First-principles data

[PBE] tetragonal Co2RhAl3 (P4/mmm): resistivity times mean free path, ρλ (mean over directions) = 18.27 10⁻¹⁶ Ω m², resistivity times mean free path, ρλ (in the basal plane) = 15.25 10⁻¹⁶ Ω m², resistivity times mean free path, ρλ (along c) = 30.29 10⁻¹⁶ Ω m²
[PBE] hexagonal TaTi2N3 (P-6m2): resistivity times mean free path, ρλ (mean over directions) = 13.93 10⁻¹⁶ Ω m², resistivity times mean free path, ρλ (in the basal plane) = 11.10 10⁻¹⁶ Ω m², resistivity times mean free path, ρλ (along c) = 28.41 10⁻¹⁶ Ω m²
[PBEsol] γ-TiAl (P4/mmm): resistivity times mean free path, ρλ (mean over directions) = 8.639 10⁻¹⁶ Ω m², resistivity times mean free path, ρλ (in the basal plane) = 8.032 10⁻¹⁶ Ω m², resistivity times mean free path, ρλ (along c) = 10.18 10⁻¹⁶ Ω m², Poisson's ratio (Hill average) = 0.248, longitudinal speed of sound in a polycrystal = 7.440 km/s, transverse speed of sound in a polycrystal = 4.306 km/s [lab value: TiAl (γ, P4/mmm): Poisson's ratio 0.238]
[PBE] tetragonal TiTaCN (P4/mmm): resistivity times mean free path, ρλ (mean over directions) = 7.177 10⁻¹⁶ Ω m², resistivity times mean free path, ρλ (in the basal plane) = 7.248 10⁻¹⁶ Ω m², resistivity times mean free path, ρλ (along c) = 7.040 10⁻¹⁶ Ω m², Poisson's ratio (Hill average) = 0.234, longitudinal speed of sound in a polycrystal = 7.429 km/s, transverse speed of sound in a polycrystal = 4.379 km/s
[PW91] CsCl-type MgAg: resistivity times mean free path, ρλ (mean over directions) = 9.264 10⁻¹⁶ Ω m², Poisson's ratio (Hill average) = 0.300, longitudinal speed of sound in a polycrystal = 4.251 km/s, transverse speed of sound in a polycrystal = 2.270 km/s, elastic Debye temperature = 286.2 K
[PBE] ThCr2Si2-type LaCo2P2 (I4/mmm): resistivity times mean free path, ρλ (mean over directions) = 13.28 10⁻¹⁶ Ω m², resistivity times mean free path, ρλ (in the basal plane) = 13.47 10⁻¹⁶ Ω m², resistivity times mean free path, ρλ (along c) = 12.93 10⁻¹⁶ Ω m²
[PBEsol] hcp Co (P63/mmc): resistivity times mean free path, ρλ (mean over directions) = 6.055 10⁻¹⁶ Ω m², resistivity times mean free path, ρλ (in the basal plane) = 7.055 10⁻¹⁶ Ω m², resistivity times mean free path, ρλ (along c) = 4.717 10⁻¹⁶ Ω m² [lab value: Co (P63/mmc): product of resistivity and mean free path 12.2 10⁻¹⁶ Ω m² (film, by Fuchs' model, Fuchs-Sondheimer fit of resistivity against thickness)]
[PBE] hexagonal BiNi (P6_3/mmc), in the unit cell of BiPd: resistivity times mean free path, ρλ (mean over directions) = 10.57 10⁻¹⁶ Ω m², resistivity times mean free path, ρλ (in the basal plane) = 10.09 10⁻¹⁶ Ω m², resistivity times mean free path, ρλ (along c) = 11.66 10⁻¹⁶ Ω m²
[PBEsol] tetragonal RuNiCu (I4mm): resistivity times mean free path, ρλ (mean over directions) = 6.038 10⁻¹⁶ Ω m², resistivity times mean free path, ρλ (in the basal plane) = 5.259 10⁻¹⁶ Ω m², resistivity times mean free path, ρλ (along c) = 8.581 10⁻¹⁶ Ω m², Poisson's ratio (Hill average) = 0.321, longitudinal speed of sound in a polycrystal = 5.831 km/s, transverse speed of sound in a polycrystal = 2.991 km/s
[PBEsol] rhombohedral Co2CuAl2 (R3m), in the unit cell of Ag2CuAl2: resistivity times mean free path, ρλ (mean over directions) = 9.433 10⁻¹⁶ Ω m², resistivity times mean free path, ρλ (in the basal plane) = 8.482 10⁻¹⁶ Ω m², resistivity times mean free path, ρλ (along c) = 12.16 10⁻¹⁶ Ω m²
[PBEsol] cubic CaPb3 (Pm-3m): resistivity times mean free path, ρλ (mean over directions) = 21.42 10⁻¹⁶ Ω m², Poisson's ratio (Hill average) = 0.311, longitudinal speed of sound in a polycrystal = 2.687 km/s, transverse speed of sound in a polycrystal = 1.407 km/s, elastic Debye temperature = 152.9 K
[PBE] HfZrN2 (P4/mmm): resistivity times mean free path, ρλ (mean over directions) = 6.635 10⁻¹⁶ Ω m², resistivity times mean free path, ρλ (in the basal plane) = 6.637 10⁻¹⁶ Ω m², resistivity times mean free path, ρλ (along c) = 6.632 10⁻¹⁶ Ω m², Poisson's ratio (Hill average) = 0.255, longitudinal speed of sound in a polycrystal = 6.675 km/s, transverse speed of sound in a polycrystal = 3.827 km/s